Simulation summary

Experimentally, Bi2OS2 (P4/nmm) has an optical gap of 0.99 eV (from a Tauc plot that assumes a direct transition, at an unstated temperature, by diffuse reflectance, on a powder).
Q: What does HSE06 hybrid DFT give for Bi₂OS₂ in P4/nmm?
A: The computed energy gap is 1.28 eV.

Task: estimate the OFR2 result for AlIr₂Ti in I4/mmm.
Answer: computed energy gap 0.00 eV

As measured, La3NbO7 (phase not stated) has a band gap of 3.9 eV (powder).
Task: estimate the HSE06 hybrid DFT result for La₃NbO₇ in Cmcm.
Answer: computed energy gap 4.46 eV

Task: estimate the HSE06 hybrid DFT result for Ce₂O₆Zr in C2/c.
Answer: computed energy gap 3.58 eV

Task: estimate the HSE06 hybrid DFT result for Ca₅Ga₆O₁₄ in Cm.
Answer: computed energy gap 4.82 eV

Q: What does r2SCAN meta-GGA give for BaPt₄ in R3̄m?
A: The computed energy gap is 0.00 eV.

Q: What does HSE06 hybrid DFT give for Hf₂₉N₁₈O₃₂Ti in Cm?
A: The computed energy gap is 1.34 eV.

Q: What does HSE06 hybrid DFT give for F₃GaIn₅O₉Tl in P1?
A: The computed energy gap is 2.40 eV.